First-principles data

B2 MnPd (space group Pm-3m), -2.4% biaxial strain in the (001) plane by DFT (PBEsol) (remark: not the ground state) -> net magnetization 2.22 μ_B/atom
alpha-NiS (space group P63/mmc), biaxially strained by -1.5% in the (0001) plane by DFT (PBEsol) -> computed energy gap 0.00 eV [expt.: unstrained NiS (hexagonal NiAs-type, low-temperature phase, P63/mmc): band gap = 0.15 eV (single crystal, optical reflectivity)]
BiCa2SbSeSr2 (space group I4mm) by PET-MAD-S 1.6 (machine-learned potential) -> lowest q = 0 optical phonon frequency ν_opt (minus sign if imaginary) 28.94 cm^-1
intermetallic Nb2MoRu (space group Fm-3m) by RPA@r2SCAN (remark: doubtful: it includes the strain energy of another functional's geometry) -> heat of formation -0.28 eV/atom
Ni7LiCu4 (space group Pmm2) by HSE06 hybrid DFT -> net magnetization 0.41 μ_B/atom
NaAlSi (space group P4/nmm), +2% biaxial strain in the (001) plane, other dimensions held by DFT (PBEsol) (remark: without LO-TO splitting) -> highest phonon wavenumber at q = 0 (without LO–TO splitting) 382 cm^-1
intermetallic Cr2Co5Ni (space group I4/mmm) by DFT (PBEsol) (remark: doubtful) -> heat of formation 0.01 eV/atom
Ni9AuSi2 (nickel gold silicide) (space group P4/mmm) by PBEsol+DMFT -> largest paramagnetic-state d-shell local moment at long times 0.226 μB, maximum instantaneous local moment of a d shell 1.018 μB, mass enhancement factor 1.668
intermetallic Ca8Co (space group Fm-3m) by DFT-LDA (remark: doubtful) -> near-Fermi-level density of states (DOS, window half-width ≈ 0.2 eV) 0.807 states/eV per atom
TiGaBr6 (titanium gallium bromide) (space group R-3) by DFT (PBEsol) -> atomic volume 25.9 Å3/atom
intermetallic Ag7Al (space group Fmmm) by HSE06 hybrid DFT -> atomic volume 17.3 Å3/atom
intermetallic Rh2CoPtAl4 (space group R-3m), biaxially strained by +2% in the (0001) plane by HISS -> computed energy gap 0.00 eV